Computed values

crystal	space group	case	method	result	expt.
Cs2HfI6	Fm-3m, No. 225	-	r2SCAN+rVV10	volume 43.1 Å³/atom	volume 43.46 Å³/atom (diffraction)
ThRh2	P63/mmc, No. 194	(11-20) facet	r2SCAN meta-GGA	work function 3.50 eV	-